Simulation summary

We ran MACE-MPA-0 (machine-learned potential) on Ba2SnPbO6 (Fm-3m) (remark: doubtful: the cell and its end members may not have kept one structure) and found that its mixing enthalpy with respect to Pm-3m BaSnO3 and Pm-3m BaPbO3 is 3.872 meV atom⁻¹.

When diamond cubic Si is calculated with PET-OMAD-S (machine-learned potential), the atomic volume is 20.1 Å³ per atom. Experimentally, it has a volume of 20.02 Å³/atom (298 K, diffraction).

We ran PBE on Mg3ZnSn2Ge2N8 (P1, no. 1) and found that its electron band mass is 0.17 m_e.

When a (010)-oriented surface of NiAl3 (P2_1/m, no. 11) (8.6 Å film) is calculated with PBE, the computed bandgap is 0.00 eV. In the lab, bulk NiAl3 (Pnma) shows a band gap of 0 eV (metallic, no gap).